Computed values

Mo4GaC2As in P-6m2 was studied in SOGGA, where its ΔE_f equals -0.2 eV per atom. Within r2SCAN, Cs2H2FI3 in Fmm2 is found to have a ΔE_f of -1.4 eV per atom. Within LAK, CdLa2PbO6 in R3 (remark: doubtful: it includes the strain energy of another functional's geometry) is found to have a ΔE_f of -2.5 eV per atom. SrMg2SbBi in P3m1 was studied in r2SCAN, where its ΔE_f equals -0.8 eV per atom. Within r2SCAN, PtCu3 in Cmmm is found to have a ΔE_f of -0.1 eV per atom. In experiments on PtCu3 (Pm-3m), the formation enthalpy is -43.19 kJ/mol (powder, direct synthesis calorimetry). Zn2Cd2SSe2Te in Amm2 was studied in PBEsol+D3 (remark: doubtful: it includes the strain energy of another functional's geometry), where its ΔE_f equals -0.5 eV per atom. Within PBEsol, InAl3P3As in Pm is found to have a ΔE_f of -0.4 eV per atom. Within PBEsol+D3(BJ), gamma-Si3N4 in Fd-3m is found to have a ΔE_f of -1.3 eV per atom. As measured, Si3N4 (Fd-3m) has a formation enthalpy of -776 kJ/mol (powder, oxide melt drop solution calorimetry). Within r2SCAN+SOC, Ag2Hg2P2Se3S5 in P1 (remark: doubtful: it includes the strain energy of another functional's geometry) is found to have a ΔE_f of -0.3 eV per atom. Al2GaN3 in R3 was studied in PBEsol, where its ΔE_f equals -1.2 eV per atom. HfZrMoAu in P4mm was studied in vdW-DF3-opt1, where its ΔE_f equals -0.4 eV per atom. Within r2SCAN, K4STe in R-3m is found to have a ΔE_f of -1.2 eV per atom. Within r2SCAN, CrTiCoSi in F-43m (remark: doubtful: the run may have ended in a false, metastable or unconverged electronic or spin state) is found to have a ΔE_f of -0.3 eV per atom. Within PET-OMAD-S (machine-learned potential), Zr2PdSb3 in P-4m2 is found to have a ΔE_f of -0.7 eV per atom. Zr2TiS2Se4 in P3m1 was studied in rVV10, where its ΔE_f equals -1.3 eV per atom. YSbOS2 in P4/nmm was studied in LDA (remark: doubtful: it includes the strain energy of another functional's geometry), where its ΔE_f equals -1.9 eV per atom. BaMgAsF in P4/nmm was studied in r2SCAN, where its ΔE_f equals -2.3 eV per atom. Zn3S2Te in I-4m2 was studied in HSE06, where its ΔE_f equals -0.8 eV per atom. Within r2SCAN, Pt5InP in P4/mmm is found to have a ΔE_f of -0.5 eV per atom. Within PET-MAD-S 1.6 (machine-learned potential), Cs2KTlF4 in Cm is found to have a ΔE_f of -2.6 eV per atom. TaTi2 in Cmmm was studied in HSE06 (remark: doubtful: it includes the strain energy of another functional's geometry), where its ΔE_f equals 0.2 eV per atom. Within rVV10, HfPt3S6Se2 in P3m1 is found to have a ΔE_f of -0.7 eV per atom. Within PBEsol, Nb8Ga in Fmmm is found to have a ΔE_f of -0.1 eV per atom. Within r2SCAN, BaSnN2 in I-42d is found to have a ΔE_f of -0.4 eV per atom. Within MS-PBEl, BeZnGe2P2As2 in P1 is found to have a ΔE_f of -0.2 eV per atom. MgGe2O5 in Cmcm was studied in rSCAN (remark: doubtful: it includes the strain energy of another functional's geometry), where its ΔE_f equals -2.1 eV per atom. CaRhSi5 in P4/mmm was studied in PBEsol, where its ΔE_f equals -0.2 eV per atom. Within r2SCAN+D3(BJ)-ATM, WRuAg2 in Ama2 is found to have a ΔE_f of 0.6 eV per atom. Within SevenNet-0 (machine-learned potential), In2Al3As3Bi2 in Imm2 is found to have a ΔE_f of -0.2 eV per atom. Within optB88-vdW, Au2GaSb in R-3m (remark: doubtful: it includes the strain energy of another functional's geometry) is found to have a ΔE_f of -0.1 eV per atom. HgInAsSe in R3m was studied in LDA, where its ΔE_f equals -0.2 eV per atom. Cd2GeSe4 in I-4 was studied in WC, where its ΔE_f equals -0.4 eV per atom.